Calculated properties

crystal; symmetry; case; functional; remark; result; experimental value
MgPt5As (0 0 1) surface; P4/mmm; -; RPA, on RPBE's structures; -; "RPA adsorption energy of H -0.37 eV; ΔE_ads of CO at the RPA level -1.07 eV; RPA adsorption energy of H relative to that of CO 0.70 eV"; -
C11b Zr2Pd; -; -; r2SCAN+rVV10; -; bulk modulus B 133 GPa; -
Ir11Zn6B5; Pmm2; -; r2SCAN; -; "ρ_calc 15.56 g cm⁻³; decomposition energy (negative if stable) -9 meV per atom; cohesive energy (E_coh) 5.66 eV/atom; N(E_F) 0.25 per eV per atom"; -
stannite Cu2CdGeS4 (0 0 1) surface; -; -; r2SCAN+rVV10; may be polar; E_surf 1.31 J/m2; -
CsLiZn3O4; Cm; -; the study of doping limits (r2SCAN, against HSE06's band edges); -; "n-type dopability limit below the conduction-band minimum (CBM) 0.45 eV; p-type pinning level E_pin − E_VBM 1.36 eV"; -
Mg5Au4Ge; C2/m; -; r2SCAN; -; "shear modulus 26 GPa; E-modulus 71 GPa"; -
CaZrGeO5; P-1; -; r2SCAN+rVV10; -; "ρ_calc 4.48 g cm⁻³; decomposition energy (negative if stable) 23 meV per atom; cohesive energy (E_coh) 6.34 eV/atom"; -
CdZnSi2As4; I-4; -; DD-r2SCANH with spin-orbit coupling; -; DD-r²SCANH E_g(min. direct) − E_g(fundamental) 0.00 eV; -
YScZn; P4/nmm; -; r2SCAN; -; "ρ_calc 4.70 g cm⁻³; decomposition energy (negative if stable) 37 meV per atom; cohesive energy (E_coh) 3.45 eV/atom; N(E_F) 0.76 per eV per atom"; -
ScAl3N4; Cm; interstitial Zn; r2SCAN, against HSE06's band edges; -; "position of the defect's donor level below E_CBM 1.38 eV; acceptor ionization energy 4.74 eV; ionisation energy of the defect's deepest level with respect to the closer band edge 1.46 eV"; -
Sr3AlAs3; Cmce; -; PBEsol; -; "shear modulus 24 GPa; E-modulus 62 GPa"; -
Nb2Pd3Se8; Pbam; -; HSE06; -; calculated E_g 0.91 eV; -
AcCu3 (11-20) surface; P6_3/mmc; -; r2SCAN; -; E_surf 1.00 J/m2; -
YPS; Pnma; -; r2SCAN+rVV10; -; ΔE_f -1.84 eV/atom; -
Ag3Bi8S13; C2/m; -; r2SCAN+rVV10; -; average volume per atom 24.0 Å^3/atom; -
Zn2VN3; Cmc2_1; -; HSE06; -; "calculated minimum direct band gap 2.67 eV; ρ_calc 5.38 g cm⁻³; decomposition energy (negative if stable) -42 meV per atom"; Zn2VN3 (alloy, P63mc): band gap = 2.15 eV (film, optical transmittance edge)
Zr2Si; P-62m; -; r2SCAN; -; ΔE_f -0.77 eV/atom; Zr2Si (I4/mcm): formation enthalpy = -208.36 kJ/mol, or -0.71985 eV/atom (298 K)
SrCuBi; P6_3/mmc; -; r2SCAN+rVV10; -; "ρ_calc 7.34 g cm⁻³; decomposition energy (negative if stable) 40 meV per atom; cohesive energy (E_coh) 3.51 eV/atom; N(E_F) 0.01 per eV per atom"; -
Mg3ZnSe4; P-43m; -; r2SCAN+rVV10 for the defects, against the other code's G0W0 band edges; -; E_CBM(G0W0) − E_F at the n-type doping limit -0.20 eV; -
Cs2NaInF6; Fm-3m; -; r2SCAN; -; calculated E_g 6.51 eV; -
lizardite (Mg3Si2O5(OH)4); P31m; -; r2SCAN; -; ε_elec from r2SCAN 2.45; -
Ba8Ca8Mo7SeF56 (1 0 -1) surface; P1; -; r2SCAN+U; -; E_surf 0.50 J/m2; -
TiNbCu; P4/nmm; -; r2SCAN; -; average volume per atom 15.4 Å^3/atom; -
Mg2Pd5Cu (2 0 1) surface; Pbam; -; r2SCAN; on (201), with the saddle 0.37 eV below the gas; r2SCAN activation energy for H2 dissociation from the gas phase 0 eV; -
MnGe2Se4; P21/m; (001) surface; r2SCAN+rVV10; -; ionisation energy 5.16 eV; -
Ta3Mo4; I4/mmm; -; r2SCAN; -; magnetic moment 0.00 μ_B/atom; -
Sc3Se2S2; C2/m; -; r2SCAN; -; "equilibrium crystal shape (ECS) elongation 1.02; flatness of the equilibrium crystal habit 1.191; area fraction of the dominant facet family in the Wulff shape 61 %; average surface energy of the equilibrium crystal shape 0.51 J/m2; energy of formation of a 5 nm nanocrystal -1.997 eV/atom; Wulff crystal sphericity 0.83"; -
CaLu2S4; Pnma; start: r²SCAN; GW (G₀W₀@r2SCAN); -; calculated E_g 3.09 eV; -
Hf7TiO16 (1 1 1) surface; P-1; -; r2SCAN; -; ionisation energy 6.86 eV; -
LiTl3O2; C2/m; -; HSE06; -; calculated minimum direct band gap 1.72 eV; -
Ti2TaMo2; R-3m; -; r2SCAN; -; average volume per atom 16.4 Å^3/atom; -
γ-In2Se3; P61; -; r2SCANh; -; magnetic moment 0.00 μ_B/atom; -